Simulation summary

Task: estimate the HSE06 result for ZrTl$_{2}$Br$_{5}$I (I4mm) (remark: without LO-TO splitting).
Answer: highest-frequency Γ mode without LO–TO splitting 225 1/cm

Q: What does r²SCAN give for Be5Co (F-43m)?
A: The average volume per atom is 8.0 Å³ per atom.

Q: What does TASK give for SnCs$_{2}$TeO$_{6}$ (R3)?
A: The conduction-band effective mass is 0.67 m_e.

Task: estimate the r²SCAN+D3(BJ) result for NbSeS (Pm).
Answer: calculated VBM–CBM gap 0.00 eV

Task: estimate the rVV10 result for GaCuSe$_{2}$ (P-4m2) (remark: without LO-TO splitting).
Answer: highest-frequency Γ mode without LO–TO splitting 240 1/cm
In the lab, GaCuSe2 (I-42d) shows a highest zone-centre phonon of 257 cm⁻¹ (polarised infrared reflectivity).

Q: What does HISS+SOC give for PdLi$_{5}$ (P-62m)?
A: The average volume per atom is 16.6 Å³ per atom.

Task: estimate the LDA result for PtLaI (P-3m1) (+1.5% biaxial strain parallel to (0001)).
Answer: calculated direct band gap 1.126 eV

Task: estimate the r²SCAN result for Fe$_{2}$RuIrSr$_{2}$Si$_{4}$ (C222).
Answer: magnetic moment per atom 0.29 Bohr magnetons per atom

Q: What does MACE-MPA-0 (machine-learned potential) give for Ge$_{2}$Al$_{3}$GaO$_{8}$ (P1)?
A: The average volume per atom is 14.8 Å³ per atom.

Q: What does r²SCAN+rVV10 give for MoSeTe (R3m) (-3% biaxial strain parallel to (0001))?
A: The calculated VBM–CBM gap is 0.99 eV.

Task: estimate the r²SCAN result for Na4ZnAs2 (R-3m) (-1.6% biaxial strain in the (0001) plane).
Answer: average volume per atom 26.0 Å³ per atom

Q: What does TM give for Ni$_{2}$SrB$_{2}$N (I4/mmm)?
A: The E$_{f}$ is -0.56 eV per atom.

Q: What does LDA give for CsRb₂KH₄ (Cmmm)?
A: The average volume per atom is 23.4 Å³ per atom.

Q: What does HSE06 give for Al$_{4}$Ti$_{2}$Sc (I4/mmm)?
A: The density of states within about 0.2 eV of the Fermi energy is 0.609 states/eV per atom.

Task: estimate the PBEsol result for SrBa$_{2}$B$_{2}$O$_{6}$ (C2/m).
Answer: calculated VBM–CBM gap 3.67 eV

Task: estimate the PET-OMat-S (machine-learned potential) result for B2NP (R3m) (remark: without LO-TO splitting).
Answer: highest-frequency Γ mode without LO–TO splitting 1062 1/cm

Task: estimate the r²SCAN result for B$_{4}$PAsSb$_{2}$ (Pmm2) (at p = 6 GPa).
Answer: average volume per atom 14.6 Å³ per atom

Task: estimate the HSE06 result for Ga4Al3PAs6 (R3m) (-3% uniaxial strain along [0001]).
Answer: calculated VBM–CBM gap 1.59 eV

Q: What does PBEsol give for TaAlSr$_{2}$O$_{6}$ (P4/mmm)?
A: The average volume per atom is 12.0 Å³ per atom.

Q: What does r²SCAN give for CoTiGe (P6$_{3}$/mmc) (remark: doubtful: a missing or small moment may come from starting with too little spin, or none)?
A: The E$_{f}$ is -0.48 eV per atom.

Q: What does SevenNet-0 (machine-learned potential) give for Ga$_{4}$Pt$_{2}$Sc (R-3m)?
A: The G$_{H}$ is 16.23 GPa, the E$_{Hill}$ is 46.51 GPa, the elastic stiffness coefficient c$_{11}$ is 162.2 GPa, the elastic stiffness coefficient c$_{12}$ is 114.3 GPa, the elastic stiffness coefficient c$_{13}$ is 91.05 GPa and the elastic stiffness coefficient c$_{33}$ is 137.6 GPa.

Task: estimate the r²SCAN result for Ge$_{2}$Sn$_{4}$SiC (Amm2).
Answer: average volume per atom 25.1 Å³ per atom

Task: estimate the HSE06 result for SrCo3Al2 (P6/mmm).
Answer: calculated VBM–CBM gap 0.00 eV

Q: What does HSE06 give for WGe$_{2}$ (P6$_{2}$22)?
A: The average volume per atom is 14.9 Å³ per atom.

Task: estimate the PET-OMat-S (machine-learned potential) result for In2TiO5 (Cmcm).
Answer: average volume per atom 13.8 Å³ per atom

Task: estimate the LMBJ result for Cd$_{4}$MgTe$_{5}$ (I-4).
Answer: calculated VBM–CBM gap 2.12 eV

Task: estimate the M05 result for Mg$_{2}$NF (I4$_{1}$/amd).
Answer: calculated direct band gap 4.737 eV

Q: What does PET-OMat-S (machine-learned potential) give for BiK$_{3}$Te$_{4}$ (I-43m)?
A: The polycrystalline longitudinal sound velocity is 1.993 km s⁻¹, the transverse wave speed c$_{T}$ in a polycrystalline solid is 1.012 km s⁻¹ and the Debye temperature from elastic constants is 99.26 K.

Q: What does HSE06 give for Cu$_{2}$CaSiO$_{4}$ (I-42m) (remark: doubtful: it relaxed to a cell whose proportions differ from the given one's by over 8%)?
A: The E$_{f}$ is -1.98 eV per atom.

Q: What does PET-OMat-S (machine-learned potential) give for Y2NiGe (Amm2)?
A: The E$_{f}$ is -0.69 eV per atom.

Q: What does PBEsol give for CoZnTi$_{4}$N$_{2}$ (Amm2) (-2.4% biaxial strain parallel to (010))?
A: The maximum first-shell bond length around titanium is 2.084 angstrom and the strain component in the direction normal to (010) is 1.469 %.

Task: estimate the HSE06 result for CdTlFBr$_{2}$ (P2$_{1}$/m) (+1% biaxial strain parallel to (001)).
Answer: calculated VBM–CBM gap 4.18 eV